monoclinic Na3Mn2BiO6 in C2, #5, (001) in-plane biaxial strain of +2.25%, no out-of-plane cell relaxation; EV93; largest single-site spin moment (m_max) 3.604 Bohr magnetons
monoclinic Rb4IrO4 in C2/m, #12; PBEsol+SOC; largest single-site spin moment (m_max) 1.366 Bohr magnetons; largest magnitude of the atomic orbital moment μL 0.132 Bohr magnetons
tetragonal PrSCl in P4/nmm, #129, [110]–[001] shear strain: +2.4%; GGA-PBEsol; largest single-site spin moment (m_max) 1.923 Bohr magnetons; tangential stress 0.829 GPa
C12H11Cl3CoN6 in P-1, at 2 GPa; optB86b-vdW; largest single-site spin moment (m_max) 2.395 Bohr magnetons
rosiaite-type NiSb2O6, pressure: 6 GPa; GGA-PBEsol; largest single-site spin moment (m_max) 1.587 Bohr magnetons [expt.: NiSb2O6 (P42/mnm) at ambient pressure: ordered moment = 1.6 μB (for Ni, 1.5 K, neutron powder diffraction)]
trigonal W2MoVTe8 in P3m1, #156, biaxially strained by +0.75% in the (0001) plane; HSE; largest single-site spin moment (m_max) 1.452 Bohr magnetons
Rb2AgHoF6 in I4/m; GGA-PBEsol; largest single-site spin moment (m_max) 3.829 Bohr magnetons
rhombohedral BiFeO3 in R3c, +5.4% shear strain between [1-100] and [11-20]; r²SCAN+rVV10; largest single-site spin moment (m_max) 3.876 Bohr magnetons [expt.: unstrained BiFeO3 (R3c): ordered moment = 3.8 μB (for Fe, approximate)]
orthorhombic Cd3MnS3Se in Amm2, #38; DFT-LDA; largest single-site spin moment (m_max) 4.109 Bohr magnetons; magnetocrystalline anisotropy energy (positive for an easy axis) -0.002 meV/atom; Ku -0.013 MJ/m³; atomic orbital magnetic moment (most magnetic element) 0.006 Bohr magnetons
V2OF5 in C2, -3.6% biaxial strain in the (001) plane, other dimensions held; r²SCAN; largest single-site spin moment (m_max) 1.519 Bohr magnetons
BaNi4InO7 in F-43m, spins parallel; AM05; largest single-site spin moment (m_max) 1.553 Bohr magnetons
tetragonal Gd2CuO4 in I4/mmm, #139, uniaxially strained by -2.4% along [100], zero transverse strain; HSE; largest single-site spin moment (m_max) 6.840 Bohr magnetons
trigonal Mn3Si2Te6 in P-31c, #163, pressure: 3 GPa; HSE (remark: not the ground state); largest single-site spin moment (m_max) 4.319 Bohr magnetons [expt.: Mn3Si2Te6 (P-31c) at ambient pressure: ordered moment = 4.55 μB (for Mn, neutron diffraction)]
monoclinic Ba2MnB2O6 in C2/m, #12, FM ordering; r²SCAN+SOC; largest single-site spin moment (m_max) 4.555 Bohr magnetons; largest magnitude of the atomic orbital moment μL 0.000 Bohr magnetons
Ca3Fe2PbO9 in P-3m1, on the lattice of Ba3Fe2PbO9; HSE; largest single-site spin moment (m_max) 3.755 Bohr magnetons
tetragonal Sr2NiO2Br2 in I4/mmm, #139, alternating spin-up and spin-down (110) planes; HSE06+D3(BJ) (remark: doubtful: the run may have ended in a false, metastable or unconverged electronic or spin state); largest single-site spin moment (m_max) 0.000 Bohr magnetons
monoclinic MnN2Se2 in C2/m, #12, FM configuration; HSE; largest single-site spin moment (m_max) 3.626 Bohr magnetons
cubic TiMnRuAl in F-43m, #216, noncoplanar tetrahedral spin state; GGA-PBEsol; largest single-site spin moment (m_max) 1.808 Bohr magnetons; energy relative to the solution from a ferromagnetic initial guess 61.48 meV per Mn atom
triclinic C12H36Cl12O6S6Tc3 in P-1, #2, pressure: 3 GPa; r²SCAN+rVV10; largest single-site spin moment (m_max) 2.182 Bohr magnetons
La2CoPtO6 in P21/c, spins ferromagnetic; LMBJ; largest single-site spin moment (m_max) 2.710 Bohr magnetons [expt.: La2CoPtO6 (monoclinic double perovskite, P21/c): ordered moment = 2.8 μB (for Co, 12 K, neutron powder diffraction)]
antifluorite K2ReCl6 in Fm-3m, +1.5% uniaxial strain along [001]; TASK (remark: not the ground state); largest single-site spin moment (m_max) 2.468 Bohr magnetons [expt.: unstrained K2ReCl6 (Fm-3m): ordered moment = 2.7 μB (for Re, neutron diffraction)]
hexagonal MnO in P63mc, #186; HSE; largest single-site spin moment (m_max) 4.552 Bohr magnetons [expt.: MnO (Fm-3m): ordered moment = 5 μB (for Mn, neutron diffraction)]
tetragonal K2BaIrO4 in I-4m2, #119, (001) in-plane biaxial strain of +2%, no out-of-plane cell relaxation; HSE; largest single-site spin moment (m_max) 1.740 Bohr magnetons; energy relative to the unstrained structure 7.179 meV/atom; average in-plane stress (tensile positive) 3.457 GPa
H4FeNBr3 in P63; PBEsol+SOC; largest single-site spin moment (m_max) 3.454 Bohr magnetons; largest magnitude of the atomic orbital moment μL 0.295 Bohr magnetons
GdSH in P4/nmm, at 2 GPa; r²SCAN+SOC; largest single-site spin moment (m_max) 6.738 Bohr magnetons; largest magnitude of the atomic orbital moment μL 0.005 Bohr magnetons
orthorhombic HfTi2VO8 in C222, #21, biaxially strained by +1.6% in the (100) plane; SCAN; largest single-site spin moment (m_max) 0.946 Bohr magnetons
trigonal RbIrSbO6 in P312, #149, [11-20]–[0001] shear strain: +1.8%; r²SCAN; largest single-site spin moment (m_max) 1.519 Bohr magnetons; energy relative to the unstrained structure 0.252 meV/atom; tangential stress 0.248 GPa
cubic NiO, biaxially strained by +1.6% in the (001) plane; r²SCAN (remark: not the ground state); largest single-site spin moment (m_max) 1.695 Bohr magnetons; energy relative to the unstrained structure 5.670 meV/atom; average in-plane stress (tensile positive) 6.183 GPa [expt.: unstrained NiO (Fm-3m): ordered moment = 1.698 μB (for Ni, 300 K, neutron powder diffraction)]
CrSCl in P3m1, at 2 GPa; rev-vdW-DF2; largest single-site spin moment (m_max) 2.898 Bohr magnetons; magnetocrystalline anisotropy energy (positive for an easy axis) 0.017 meV/atom; Ku 0.148 MJ/m³; atomic orbital magnetic moment (most magnetic element) -0.017 Bohr magnetons
tetragonal MnAg3Se4 in I-42m, #121, alternating spin-up and spin-down (001) planes; HSE; largest single-site spin moment (m_max) 3.529 Bohr magnetons
trigonal Cs2ReF6 in P-3m1, #164, biaxially strained by +1.5% in the (0001) plane; DFT-LDA; largest single-site spin moment (m_max) 2.285 Bohr magnetons
tetragonal O in P42/mnm, #136, pressure: 6 GPa; r²SCAN+D3(BJ); largest single-site spin moment (m_max) 0.831 Bohr magnetons; median energy of optical excitations 15.14 eV